Simulation summary

With GGA-PBEsol, we obtain for HgZnSeTe (space group Pmm2) a lattice constant a of 4.274 Å, a lattice constant b of 4.326 Å, a lattice constant c of 6.115 Å, a density of 6.940 g/cm³ and a mean distance to the nearest neighbour of 2.569 Å.

With GGA-PBEsol, we obtain for Li$_2$NaF$_3$ (space group P2/m) ((010) in-plane biaxial strain of +1%, no out-of-plane cell relaxation) a mean distance to the nearest neighbour of 2.102 Å, a shortest distance from Na to its first shell of neighbours of 2.175 Å and a longest distance from Na to its first shell of neighbours of 2.217 Å.

Calculations on vanadium(III) oxide (space group R$\bar{3}$m) with GGA-PBE yield a volume of 19.1 Å³/atom. Experimentally, V2O3 (R-3c) has a volume of 9.88 Å³/atom (diffraction).

Calculations on GaLuO$_3$ (space group P6$_3$/mmc) (biaxial ε$_∥$ = -0.5%, (0001) plane) with GGA-PBEsol (remark: without LO-TO splitting) yield a highest zone-center phonon frequency of 698 cm-1.

With WC, we obtain for HfV$_2$CN$_2$ (space group I4/mmm) (remark: doubtful: it includes the strain energy of another functional's geometry) a formation energy of -0.95 eV/atom.

With LDA, we obtain for NbW2MoSe8 (space group Imm2) a volume of 19.8 Å³/atom.

Calculations on ordered Ba$_2$Hf$_{1.5}$Zr$_{0.5}$O$_5$S (space group P4mm) (biaxial ε$_∥$ = +1%, (001) plane) with MACE-MPA-0 (machine-learned potential) yield an energy relative to the unstrained cell of 2.925 meV/atom and a mean in-plane stress, positive in tension of 2.742 GPa.

Calculations on Ge$_3$Cl$_8$ (space group P2$_1$/c) with rSCAN (remark: doubtful) yield a mean electron effective mass of 1.49 m_e.